DFT results

compound, symmetry, system, method, remark, result, experiment
Ti3W4, R-3m, "(0001) surface, 19.0 Å film", r²SCAN+SOC, -, work function 4.5 eV, -
Ag2HgSnSe4, "Pmn2_1, #31", "Te_Ag, 1/8 substitution", PET-OMat-S (machine-learned potential), -, ΔE_sub 1.4 eV, -
Zn4SbPN6, Cm, -, PBEsol, -, average electronic part of the relative permittivity 6.572; directionally averaged long-wavelength refractive index 2.563, -
BiInF6, R-3, -, PET-MAD-S 1.6 (machine-learned potential), doubtful: it relaxed to a cell whose proportions differ from the given one's by over 8%, V/N 16 A^3/atom, -
HfTiSe4, "Pc, #7", -, sX-LDA, doubtful: it includes the strain energy of another functional's geometry, enthalpy of mixing ΔH_mix from the Pca21 end members HfSe2 and TiSe2 11.38 meV atom⁻¹, -
Co2Ga2Sn, P-3m1, -, HSE06, -, density of states N(E) averaged over approximately E_F ± 0.4 eV 0.491 states/eV per atom; VRH shear modulus G 63.93 GPa; isotropic Young's modulus in the Voigt–Reuss–Hill (VRH) scheme 167.7 GPa; stiffness matrix element C11 237.0 GPa; stiffness matrix element C12 106.5 GPa; stiffness matrix element C13 88.11 GPa, -
zincblende BP, "F-43m, #216", -, GFN1-xTB (tight binding), -, V/N 12 A^3/atom, volume = 11.68 Å³/atom (diffraction)
(001) CaAs2 surface, "Pnma, #62", d_slab = 10.4 Å, SevenNet-0 (machine-learned potential), -, E_surf 0.5 J m⁻², -
Cd3Hg2Se5, "Cm, #8", "P_Se (site 3 of 5), 1/15 substitution", SCAN+rVV10, doubtful: it includes the strain energy of another functional's geometry, ΔE_sub 1.8 eV, -
ScCo2ZnGe2, "P-3m1, #164", "Ni_Co, 1/12 substitution", r²SCAN+rVV10, -, ΔE_sub -0.4 eV, -
(10-10) La6In2Al surface, "P-62m, #189", d_slab = 7.3 Å, PET-MAD-S 1.6 (machine-learned potential), -, E_surf 0.9 J m⁻², -
Ca2IrCuN, "P4/mmm, #123", "v_Cu (q = 0), 30-site supercell, all Δμ = 0 relative to the elemental phases", r²SCAN+SOC, doubtful: it includes the strain energy of another functional's geometry, formation energy -0.2 eV, -
(110) Mg2Au3Bi surface, "P4/mmm, #123", d_slab = 4.7 Å, HSE12s, -, theoretical band gap 0.0 eV, -
(110) Rh4CoNi5 surface, "C2/m, #12", d_slab = 10.5 Å, PBEsol, -, density of states N(E) averaged over approximately E_F ± 0.2 eV 1.685 states/eV per atom; spin polarization near E_F -18.38 %; largest local magnetic moment (spin contribution) 1.873 μ_B, -
Sr4RhAg, -, "thin film exposing the (010) face, approximately 14 Å thick, indexed in the ordered unit cell, with Ba on the outermost Sr sites", HSE06, -, theoretical band gap 0.0 eV, -
Ca6Sn2O, "P-3m1, #164", -, PBEsol, -, V/N 26 A^3/atom, -
V4W3Cr, "P4/mmm, #123", "Va_V (q = 0) (14-fold site), 32-site supercell, all Δμ = 0 relative to the elemental phases", r2SCAN, -, formation energy 4.1 eV, -
Ba2ZnWO6, Fm-3m, "Ta substituting for W, 1 in 4", WC, "doubtful: the moment doesn't fit the electron count, so bands are partly filled on this k-mesh", net spin magnetisation per cell 0.732 μ_B; largest local magnetic moment (spin contribution) 0.067 μ_B, -
Fe4Pd4Ni5, -, "thin film exposing the (100) face, approximately 9 Å thick, indexed in the unit cell of the ordered structure", HSE06, "doubtful: the cells may be in different spin or electronic states, so their differences needn't come from the stated change", work function 4.2 eV, -
Ti2SnN, P63/mmc, "(11-20) surface, 4.7 Å film", r2SCAN, -, E_surf 1.6 J m⁻², -
(110) FeIr2Rh surface, "Pmm2, #25", d_slab = 4.3 Å, LDA+SOC, not the ground state, net magnetic moment μ 0.7 μB per atom, -
SnPt3Se8, "P-3m1, #164", "In_Pt (site 1 of 2), 1/9 substitution", r²SCAN+D3(BJ), -, density of states N(E) averaged over approximately E_F ± 0.4 eV 0.150 states/eV per atom, -
WAlO4, "C2/m, #12", "Pb_Al, 1/6 substitution", r²SCAN-L, -, net spin magnetisation per cell 1 μ_B; largest local magnetic moment (spin contribution) 0.799 μ_B, -
YAgTiS4, "Imma, #74", -, HSE06, -, formation energy per atom -1.5 eV/atom, -